DFT results

revPBE+D3 predicts that hexagonal vanadium disilicide has an a-axis length of 4.455 Å and a unit-cell parameter c of 6.247 Å. In the lab, it shows a = 4.562 Å (hexagonal). BEEF-vdW predicts that orthorhombic heptachromium tricarbide has a volume per atom of 9.4 Å³/atom. Experimentally, Cr7C3 (Pnma) has a volume of 9.63 Å³/atom (diffraction). r2SCAN+D3 gives GaKSe4Sn [I222, orthorhombic] an a-axis length of 6.433 Å, a cell length b of 8.133 Å and a unit-cell parameter c of 8.136 Å. revPBE+D3 gives C2CeNi [Amm2, orthorhombic] a volume per atom of 12.6 Å³/atom. RPBE predicts that O21Se6Sr4V2 [Fdd2, orthorhombic] (remark: it relaxed far from the starting structure) has a volume per atom of 17.6 Å³/atom. In the lab, it shows a volume of 14.90 Å³/atom (296 K, diffraction). revPBE predicts that LiBa4Ta3O12 [P63mc] has a volume per atom of 14.6 Å³/atom. Measurements on it find a volume of 13.91 Å³/atom (diffraction). r2SCAN+D3 gives chromium(III) oxychloride [Pmmn, orthorhombic] a compression modulus of 48 GPa. Measurements on it find a bulk modulus of 29 GPa (orthorhombic FeOCl-type layered ambient phase, single crystal, single-crystal x-ray diffraction in diamond anvil cell). vdW-DF3-opt2 predicts that GdS3Sc [Pnma, orthorhombic] has a calculated smallest direct band-gap energy Eg,dir of 1.14 eV. As measured, GdS3Sc (Pnma) has a band gap of 2.1 eV (optical band gap). vdW-DF2 predicts that C15 LaRu2 [Fd-3m, cubic] has a La spin magnetic moment ms of 0.00 μ_B and a Ru spin magnetic moment ms of 0.00 μ_B. r2SCAN+D3 predicts that platinum has a compression modulus of 286 GPa. Measurements on it find a bulk modulus of 273 GPa (300 K, isothermal, fitted with high-temperature data, X-ray diffraction compression). AM05 predicts that CeIn5Rh [P4/mmm, tetragonal] has a total magnetic moment per atom of 0.10 Bohr magnetons per atom. r2SCAN+rVV10 gives α-samarium [R-3m, rhombohedral] (remark: 4f moments left out) a Sm spin magnetic moment ms of 0.21 μ_B. Experiment gives Sm (R-3m) an ordered moment of 0.1 μB (rhombohedral, for Sm). BLYP predicts that Co2O5Sr2 [Ima2, orthorhombic] has a Co spin magnetic moment ms of 2.42 μ_B and an O spin magnetic moment ms of 0.34 μ_B. As measured, Co2O5Sr2 (Ima2) has an ordered moment of 3.12 μB (for Co, give or take 0.13, the larger of two, on the octahedral site, at 10 K, by neutron diffraction, on a powder). r2SCANh gives LuMnO3 [P63cm] a calculated electronic band gap of 2.11 eV. In experiments on it, the band gap is 1.1 eV (single crystal, onset of optical conductivity). hybrid DFT (HSE06) gives Gd3Ga5O12 garnet a calculated electronic band gap of 5.17 eV. As measured, it has a band gap of 5.7 eV (garnet, 298 K). PBE0 gives MnPSe3 [R-3] (on the r2SCAN+rVV10 structure) a calculated electronic band gap of 3.13 eV. As measured, it has a band gap of 2.5 eV. HSE06 with spin-orbit coupling predicts that zircon-type lutetium orthovanadate (on the r2SCAN structure) has a calculated smallest direct band-gap energy Eg,dir of 4.48 eV. When it is measured, the band gap is 3.8 eV (single crystal). DFT (r2SCAN) gives elpasolite cesium sodium bismuth chloride a ΔEf of -1.87 eV/atom. revPBE+D3 predicts that aluminum has a vL of 7.30 km s⁻¹, a shear sound velocity of 3.94 km s⁻¹ and a TD of 525 K. In the lab, it shows a longitudinal speed of sound of 6374 m/s (isotropic, derived from tabulated elastic moduli), a transverse speed of sound of 3100 m/s (fcc, 293 K) and a Debye temperature of 385 K (calorimetric). BLYP gives tetraindium tritelluride [Pnnm, orthorhombic] (remark: it relaxed far from the starting structure) a volume per atom of 39.5 Å³/atom. As measured, it has a volume of 31.62 Å³/atom (diffraction). r2SCAN+rVV10 gives cubic perovskite thallium manganese chloride a ΔEf of -1.52 eV/atom. PBE0 gives Bi12O20Ti [I23, cubic] (on the r2SCAN structure) a calculated smallest direct band-gap energy Eg,dir of 4.65 eV. OFR2 gives AuHf2 [I4/mmm, tetragonal] an a-axis length of 3.210 Å and a unit-cell parameter c of 11.581 Å. In the lab, it shows a = 3.231, c = 11.606 Å (diffraction). BLYP predicts that EuBiW2O9 [Pnma] has a total magnetic moment per atom of 0.46 Bohr magnetons per atom.